As measured, SiO2 (C2/c) has a formation enthalpy of -907.7 kJ/mol (298.15 K, lead borate solution calorimetry against quartz). With SevenNet-l3i5 (machine-learned potential), we obtain for coesite (silicon(IV) oxide) a formation energy of -2.76 eV/atom. With SevenNet-l3i5 (machine-learned potential), we obtain for monoclinic ordered In0.4Ga0.4Al0.2As [Cm] a formation energy of -0.33 eV/atom. Calculations on trigonal MoSSe [P-3m1] with PET-OMat-S+D3(BJ) (machine-learned potential) yield a formation energy of -0.84 eV/atom. In the lab, WTe2 (Pmn21) shows a formation enthalpy of -38 kJ/mol (single crystal, 298.15 K, fluorine combustion calorimetry). Calculations on orthorhombic tungsten(IV) telluride (WTe2) [Pmn21] with DFT (PBE) (remark: doubtful: it includes the strain energy of another functional's geometry) yield a formation energy of -0.08 eV/atom. With DFT (PBEsol), we obtain for hexagonal ThCoPb [P-62m] a formation energy of -0.30 eV/atom. Calculations on SnGeN2 [Ima2] with DFT (PBEsol) yield a formation energy of -0.01 eV/atom. Calculations on monoclinic NiCu4Al5 [Cm] with DFT (r2SCAN) yield a formation energy of -0.33 eV/atom. With MACE-MPA-0+D3(BJ) (machine-learned potential), we obtain for monoclinic In3Ga3Se5Te [Cm] a formation energy of -0.50 eV/atom.